DFT results

Task: estimate the PET-MAD-S 1.6 (machine-learned potential) result for monoclinic Pd6AgAu3In2 in Cm.
Answer: ΔEf -0.34 eV per atom

Q: What does r2SCAN give for Mg4Te3Se in P63mc?
A: The ΔEf is -1.15 eV per atom.

Task: estimate the r2SCAN+D3(BJ) result for tetragonal Hf4Si2AsPTe4 in I-42m.
Answer: ΔEf -0.89 eV per atom

Task: estimate the HSE06 result for triclinic BeZnGe2Sb3P in P1 (remark: doubtful: it includes the strain energy of another functional's geometry).
Answer: ΔEf -0.07 eV per atom

Q: What does r2SCAN give for orthorhombic Ru3Zn in Pmmm?
A: The ΔEf is 0.11 eV per atom.

Q: What does PET-MAD-S 1.6 (machine-learned potential) give for PbZn3Se2Te2 in Amm2?
A: The ΔEf is -0.59 eV per atom.

Task: estimate the PBEsol result for orthorhombic Ca4Au4AsP3 in Imm2.
Answer: ΔEf -0.92 eV per atom

Task: estimate the r2SCAN result for tetragonal LiCdPSe4 in I-4.
Answer: ΔEf -0.60 eV per atom

Q: What does BLYP give for hexagonal MgTa3B8 in P6/mmm?
A: The ΔEf is -0.45 eV per atom.

Q: What does PET-OMat-S (machine-learned potential) give for HfOsCoGa in F-43m?
A: The ΔEf is -0.40 eV per atom.

Task: estimate the r2SCAN+SOC result for tetragonal BaYLiAg in I4/mmm.
Answer: ΔEf -0.08 eV per atom

Q: What does PET-OMat-S (machine-learned potential) give for hexagonal WTaTiC3 in P-6?
A: The ΔEf is -0.20 eV per atom.

Task: estimate the SCAN result for tetragonal Ni2AuGa in P4/mmm.
Answer: ΔEf -0.24 eV per atom

Q: What does r2SCAN+D3(BJ) give for monoclinic VHgBr4 in C2/m (remark: not the ground state)?
A: The ΔEf is -1.08 eV per atom.

Q: What does PET-OMat-S+D3(BJ) (machine-learned potential) give for In2Ga3N5 in I-4m2?
A: The ΔEf is -0.34 eV per atom.

As measured, CaZrO3 (Pnma) has a formation enthalpy of -1776 kJ/mol (powder, 298.15 K, hydrofluoric acid solution calorimetry).
Q: What does r2SCAN+D3(BJ) give for orthorhombic CaZrO3 in Cmcm?
A: The ΔEf is -3.60 eV per atom.